Calculated properties

Sn6SSeTe4 [P3m1], at the lattice parameters of Ge6SSeTe4
functional: rVV10
remark: without LO-TO splitting
highest zone-center phonon: 207 cm-1

InRh7 [Fm-3m]
functional: PET-OMat-S (machine-learned potential)
remark: without LO-TO splitting
highest zone-center phonon: 247 cm-1

Zr4Hf3TiGe4 [I-42m], on the lattice of Zr4TiNb3Ge4
functional: PBEsol
remark: without LO-TO splitting
highest zone-center phonon: 293 cm-1

Ge6SiC [P3m1], biaxial ε∥ = -1.5%, (0001) plane
functional: PBEsol
remark: without LO-TO splitting
highest zone-center phonon: 629 cm-1

ScAcTeO6 [P312], +2% uniaxial strain parallel to [0001]
functional: HSE06
remark: without LO-TO splitting
highest zone-center phonon: 714 cm-1

ordered Mg0.5Hg0.5O [P6_3/mmc]
functional: r2SCAN
remark: without LO-TO splitting
highest zone-center phonon: 749 cm-1

TaAu3Te4 [P-43m]
functional: PET-OMAD-S (machine-learned potential)
remark: without LO-TO splitting
highest zone-center phonon: 189 cm-1

ordered PtSe1.2Te0.8 [P3m1], under 1 GPa
functional: r2SCAN+D3(BJ)
remark: without LO-TO splitting
highest zone-center phonon: 209 cm-1

TiSnPtS6 [R3], +2.4% biaxial strain in the (0001) plane, other dimensions held
functional: r2SCAN+D3(BJ)
remark: doubtful: the cells may differ in a second way, such as a distortion that only some of them made, so their differences needn't come from the stated change; without LO-TO splitting
highest zone-center phonon: 323 cm-1

Hg6S3SeTe2 [P3m1]
functional: r2SCAN
remark: without LO-TO splitting
highest zone-center phonon: 268 cm-1

NiScLiSi [F-43m]
functional: PET-OMat-S (machine-learned potential)
remark: without LO-TO splitting
highest zone-center phonon: 451 cm-1

MgZr3 [Pmmm], at the lattice parameters of Zr3Zn
functional: HSE06
remark: without LO-TO splitting
highest zone-center phonon: 284 cm-1

Ga4In2As5Sb [P3m1]
functional: PBEsol
remark: without LO-TO splitting
highest zone-center phonon: 257 cm-1

ordered Si0.5Ge0.1Sn0.4 [I-4m2]
functional: PET-OMat-S (machine-learned potential)
remark: without LO-TO splitting
highest zone-center phonon: 349 cm-1

ordered Ga0.5In0.5As0.25Sb0.75 [R3m]
functional: MACE-MPA-0 (machine-learned potential)
remark: without LO-TO splitting
highest zone-center phonon: 203 cm-1

Yb6NbO12 [R-3]
functional: PBEsol
remark: without LO-TO splitting
highest zone-center phonon: 734 cm-1

Ni2PdVGe2 [P4mm], under 15 GPa
functional: r2SCAN
remark: without LO-TO splitting
highest zone-center phonon: 336 cm-1

TaFeBa2O6 [Fm-3m]
functional: r2SCAN
remark: not the ground state; without LO-TO splitting
highest zone-center phonon: 788 cm-1

LaBN2 [R-3m], biaxial ε∥ = -2.25%, (10-10) plane
functional: PBEsol
remark: without LO-TO splitting
highest zone-center phonon: 1717 cm-1

NbHfSi2O7 [C2]
functional: r2SCAN
remark: without LO-TO splitting
highest zone-center phonon: 1182 cm-1

Co5W [P-62m]
functional: r2SCAN
remark: without LO-TO splitting
highest zone-center phonon: 268 cm-1

Cu3Au3Ti2ZrHf3 [Cmm2], +1.2% uniaxial strain parallel to [001]
functional: CHGNet 0.3.0 (machine-learned potential)
remark: without LO-TO splitting
highest zone-center phonon: 182 cm-1

GaAlN2 [R-3m], at 9 GPa
functional: r2SCAN
remark: without LO-TO splitting
highest zone-center phonon: 815 cm-1

Cs2MgH4 [I4/mmm], +1.2% biaxial strain in the (100) plane
functional: PBEsol
remark: without LO-TO splitting
highest zone-center phonon: 1012 cm-1

ZrNbMo2Ge2 [P4mm]
functional: HSE06
remark: without LO-TO splitting
highest zone-center phonon: 276 cm-1

ordered GaTe0.5Se0.5 [P-6m2], +1.2% uniaxial strain parallel to [11-20]
functional: r2SCAN+D3(BJ)
remark: without LO-TO splitting
highest zone-center phonon: 298 cm-1

ordered K0.25Rb0.75AgSe [I4mm], under +5.4% shear between [001] and [110]
functional: HSE06
remark: without LO-TO splitting
highest zone-center phonon: 138 cm-1

AuCoBa2N [P4/mmm]
functional: LDA
remark: without LO-TO splitting
highest zone-center phonon: 867 cm-1

Sc2HfZn [P4/mmm]
functional: rev-vdW-DF2
remark: without LO-TO splitting
highest zone-center phonon: 200 cm-1

Cu2LaSrAs2 [P-3m1]
functional: PBEsol
remark: without LO-TO splitting
highest zone-center phonon: 229 cm-1

AuNi2MgN [P4/mmm]
functional: PET-OMat-S (machine-learned potential)
remark: without LO-TO splitting
highest zone-center phonon: 608 cm-1

wurtzite BP, +3% uniaxial strain parallel to [11-20]
functional: PBEsol
remark: without LO-TO splitting
highest zone-center phonon: 796 cm-1
experimental value: unstrained BP (zinc blende, F-43m): highest zone-centre phonon = 794 cm⁻¹ (300 K, Raman scattering)